Calculated properties

According to r²SCAN+U, elpasolite Rb$_{2}$NaCrF$_{6}$ has a V/N of 14.8 A^3/atom. When it is measured, the volume is 14.91 Å³/atom (diffraction). According to r²SCAN+rVV10, Na$_{2}$TaNbTe$_{4}$ (P-6m2) has a V/N of 24.9 A^3/atom. According to DFT-r2SCAN, Zr$_{7}$W$_{2}$Ge$_{2}$C$_{8}$ (P6$_{3}$/mmc) has a V/N of 13.5 A^3/atom. At the DFT-r2SCAN level, SbB$_{4}$As$_{3}$O$_{16}$ (I-4) shows a V/N of 11.8 A^3/atom. At the DFT-PBEsol level, Li7Zn2P (R3m) shows a V/N of 14.1 A^3/atom. According to DFT-r2SCAN, La$_{2}$Ta$_{2}$O$_{7}$Br$_{2}$ (P4$_{2}$/m) has a V/N of 16.7 A^3/atom. According to DFT-r2SCAN, MoSn15Ge8Si7Sb (P1) has a V/N of 28.3 A^3/atom. According to r²SCAN+U, CdTiO$_{3}$ (Pnma) has a V/N of 11.0 A^3/atom. When CdTiO3 (Pna21) is measured, the volume is 11.03 Å³/atom (diffraction).